- Ca₃Ti₅O₁₂ (Ia3̄d, #230): DFT-r2SCAN average volume per atom 12.4 Å3/atom
- tetragonal CdP₂: r²SCAN+rVV10 average volume per atom 23.1 Å3/atom [expt.: volume 23.04 Å³/atom (diffraction)]
- CaFe₂Si₂ (I4/mmm, #139): DFT-r2SCAN average volume per atom 15.8 Å3/atom
- Ca₂GeV₂O₈ (C2/m, #12): r²SCAN+U average volume per atom 11.8 Å3/atom
- Pd₂SbTe (P6̄m2, #187): r²SCAN+rVV10 average volume per atom 21.0 Å3/atom
- Cu₂GaAlTe₄ (I4̄, #82): r²SCAN+rVV10 average volume per atom 27.0 Å3/atom
- kotulskite (PdTe) (P63/mmc): r²SCAN+rVV10 average volume per atom 21.4 Å3/atom [expt.: volume 21.17 Å³/atom (diffraction)]
- orthorhombic NdGaO₃: r²SCANh average volume per atom 11.5 Å3/atom [expt.: volume 11.44 Å³/atom (diffraction)]
- Ga2SiS (I-42d): DFT-r2SCAN average volume per atom 21.5 Å3/atom
- Ga₄BiAs₃ (P4̄3m, #215): r²SCAN+rVV10 average volume per atom 24.6 Å3/atom
- pyrite-type ZnSe₂ (Pa3̄, #205): DFT-r2SCAN average volume per atom 20.9 Å3/atom
- LiNiC₃O₆ (P3̄1m, #162): r²SCAN+U average volume per atom 17.5 Å3/atom
- Ba₃MoN₃ (P6₃/m, #176): DFT-HSE06 average volume per atom 24.6 Å3/atom
- W3Mn20C6 (R-3m): DFT-r2SCAN average volume per atom 10.8 Å3/atom
- Th₃CoPd₂ (Cmcm, #63), no spin: DFT-r2SCAN average volume per atom 23.4 Å3/atom
- Mg₂Co₃Si (R3̄m, #166): DFT-r2SCAN average volume per atom 13.2 Å3/atom